First-principles data

| formula | space group | case | theory | result | measured |
|---|---|---|---|---|---|
| LaZnAs₂ | P4/nmm, No. 129 | (100) face, slab thickness = 4.1 Å | DFT (r2SCAN) | surface energy 0.7 J/m2 | - |
| Bi2CuO4 | I4/mmm | (100) surface, 7.8 Å film | r2SCAN+SOC | calculated band gap 0.0 eV | bulk Bi2CuO4 (JCPDS 84-1969 phase, P4/ncc): band gap 1.72 eV (powder, UV-vis diffuse reflectance) |